Calculated properties

* HfTaPtZn (P4mm): DFT (PBEsol) volume 17 Å³ per atom
* Li6CuGa (P-6m2): DFT (PBEsol) density of states within about 0.2 eV of the Fermi level 0.374 states/eV per atom
* Sr2CaGa3Sn3H3 (R3): DFT (PBEsol) (remark: doubtful) mean distance to the nearest neighbour 2.162 Å
* B2 RuAl (Pm-3m): DFT-LDA volume 13 Å³ per atom [experiment: volume = 13.39 Å³/atom (diffraction)]
* ZrVSiGe (Pmm2): DFT-LDA density of states within about 0.2 eV of the Fermi level 0.556 states/eV per atom
* ZrSiO4 (P63mc): DFT (PBEsol) density 2.167 g/cm³, mean distance to the nearest neighbour 1.682 Å, lattice constant a 5.840 Å, lattice constant c 9.511 Å, mean distance from the Zr site to its 4 nearest neighbours 1.944 Å [experiment: ZrSiO4 (phase not stated): density = 4.7 g/cm³]
* InLiO (C2/m), at 8 GPa: rev-vdW-DF2 volume 15 Å³ per atom
* Ag2MnSe2O8 (C2/c): r2SCAN meta-GGA largest spin moment on one atom 4.560 μB
* K2CoPtF6 (P4/mmm): DFT (PBEsol) (remark: doubtful: a missing or small moment may come from starting with too little spin, or none) lattice constant a 4.142 Å, lattice constant c 8.553 Å, mean distance from the Pt site to its 6 nearest neighbours 2.159 Å
* ordered In0.75Ga0.25S (I-42m): DFT (PBEsol) (remark: without LO-TO splitting) highest zone-center phonon frequency 351 cm⁻¹
* Pb2HfTiO6 (R3m): LAK hole mass (harmonic mean over directions) 0.701 m_e
* SnSiO4 (C2): DFT (PBEsol) density 3.272 g/cm³, mean distance to the nearest neighbour 1.756 Å, lattice constant a 9.039 Å, lattice constant b 5.212 Å, lattice constant c 9.087 Å, β of the conventional cell 91.70 °
* MgSiP2O8 (Amm2): r2SCAN meta-GGA hole mass (harmonic mean over directions) 2.406 m_e
* CdFeOTe (Cmmm): DFT (PBEsol) density 7.277 g/cm³, mean distance to the nearest neighbour 2.544 Å, lattice constant a 7.431 Å, lattice constant b 11.02 Å, lattice constant c 3.478 Å, mean distance from the O site to its 6 nearest neighbours 2.614 Å
* ordered AlP0.4As0.6 (Cm): PET-OMat-S (machine-learned potential) lowest optical phonon at the zone centre (negative if imaginary) 83.50 cm⁻¹
* GaAlNAs (P3m1), ε_[11-20] = +2.4%, uniaxial: MACE-MPA-0 (machine-learned potential) volume 16 Å³ per atom
* ScBP2 (Amm2): DFT (PBEsol) volume 15 Å³ per atom
* Ge2SbGaTe5 (P3m1): vdW-DF-C09 density of states within about 0.2 eV of the Fermi level 0.283 states/eV per atom
* TiMoAlC (P-3m1), +1% isotropic strain within the (0001) plane: PET-OMat-S (machine-learned potential) lowest optical phonon at the zone centre (negative if imaginary) 88.21 cm⁻¹
* Fe3In2 (R-3m), +0.5% isotropic strain within the (0001) plane: DFT (PBEsol) volume 15 Å³ per atom
* GaAlS3 (C2/m), on the lattice of GaAlSe3: DFT (PBE) mean distance to the nearest neighbour 2.424 Å, mean distance from the S site to its first shell of neighbours 2.509 Å
* MgLu2C2 (P-3m1): rSCAN volume 15 Å³ per atom
* K5SnAs3 (P21/c), +1% biaxial strain in the (001) plane, other dimensions held: HSE06@PBE calculated smallest direct gap 1.204 eV
* Al3BN4 (P3m1), at 6 GPa: HSE06@PBE calculated smallest direct gap 6.296 eV